Compound & Space group & System & Theory & Remark & Result & lab value \\
\hline
beta-indium(II) selenide & - & - & SevenNet-l3i5+D3(BJ) (machine-learned potential) & without LO-TO splitting & highest phonon wavenumber at q = 0 (without LO–TO splitting) 215 cm-1 & highest zone-centre phonon 227 cm⁻¹ (micro-Raman at room temperature) \\
C6H5IN2 & P-1 & - & PET-MAD-S 1.6+D3(BJ) (machine-learned potential) & - & V/N 12.9 Å³/atom & - \\
CdZn4O5 & I4/mmm & - & MACE-MPA-0 (machine-learned potential) & - & V/N 11.0 Å³/atom & - \\
Hf$_{3}$Rh$_{5}$ & Pbam & - & PET-OMAD-S (machine-learned potential) & - & G$_{VRH}$ 67.02 GPa; Hill-averaged Young's modulus 180.7 GPa; Poisson's ratio (Voigt–Reuss–Hill average) 0.348; speed of sound (longitudinal, polycrystalline) 4.565 km s⁻¹; speed of sound (shear waves, polycrystal) 2.204 km s⁻¹; θ$_{D}$ from elastic constants 293.9 K & - \\
TiMnCo$_{4}$ & F$\bar{4}$3m & -1.5% biaxial strain in the (001) plane & GGA-PBEsol & - & magnetic moment per atom 1.27 Bohr magnetons per atom & - \\
C$_{7}$H$_{9}$NO$_{2}$S & P1 & at 1 GPa & SCAN+rVV10 & doubtful & effective mass of electrons 2.05 mₑ & - \\
PtGeS & Pca21 & - & LDA & doubtful: it includes the strain energy of another functional's geometry & ΔE$_{f}$ -0.73 eV/atom & - \\
Ag$_{5}$F$_{4}$I & I4/m & - & r²SCAN & doubtful: two programs disagree under PBEsol & mean distance d$_{avg}$ of the 6 nearest atoms from the I site 2.786 Å & - \\
orthorhombic lanthanum orthotantalate & - & -3% uniaxial strain along [100] & r²SCAN & - & directionally averaged hole effective mass (harmonic mean) 2.248 mₑ; E(ε) − E(0) 12.54 meV per atom; longitudinal stress in uniaxial tension (+) or compression (−) -9.275 GPa & - \\
Ru2SiGe & P21 & - & SevenNet-0 (machine-learned potential) & - & ΔE$_{f}$ -0.51 eV/atom & - \\
La$_{3}$Ni$_{2}$Sn$_{7}$ & Cmmm & -0.8% uniaxial strain along [010] & r²SCAN & - & V/N 24.7 Å³/atom & - \\
Ni$_{2}$CuAuSe$_{8}$ & C2/m & on the lattice of Ni2CuAuTe8 & r2SCAN+rVV10 & - & average nearest-neighbor distance 2.413 Å; mean distance d$_{avg}$ of the 3 nearest atoms from the Se site 2.488 Å & - \\
zinc selenogallate (ZnGa$_{2}$Se$_{4}$) & Fd$\bar{3}$m & -3% uniaxial strain along [110] & r²SCAN & - & V/N 21.6 Å³/atom & - \\
titanium trisulphide (TiS$_{3}$) & P2$_{1}$/m & +5.4% shear strain between [100] and [010] & LDA & - & computed energy gap 0.00 eV & unstrained TiS3 (P21/m): band gap 0.9 eV (77 K, photocurrent spectroscopy) \\
C$_{28}$H$_{26}$Sn$_{2}$ & P$\bar{1}$ & - & rVV10 & doubtful: two programs disagree under rVV10 & effective mass of electrons 2.42 mₑ & - \\
Pb$_{2}$ZnF$_{6}$ & I4/mmm & on the lattice of Ba2ZnF6 & GGA-PBEsol & - & median optical transition energy E$_{med}$ 7.451 eV & - \\